Simulation summary

BiSb3Se6 [C2/c, No. 15] was studied in r2SCAN (remark: doubtful: it includes the strain energy of another functional's geometry), where its formation enthalpy equals -0.01 eV per atom. ordered HfGe0.5Si0.5O4 [I-4, No. 82] (under biaxial strain of +0.5% in the (001) plane) was studied in PBEsol, where its electron effective mass m* equals 1.22 m0. Within r2SCAN, the calcium tungsten selenide CaWSe4 [I41/a, No. 88] is found to have a volume of 28.2 A^3/atom. Within r2SCAN, ScTe [P63/mmc] (-1% biaxial strain in the (0001) plane) is found to have a volume of 25.2 A^3/atom. When unstrained ScTe (P63/mmc) is measured, the volume is 24.71 Å³/atom (293 K, diffraction).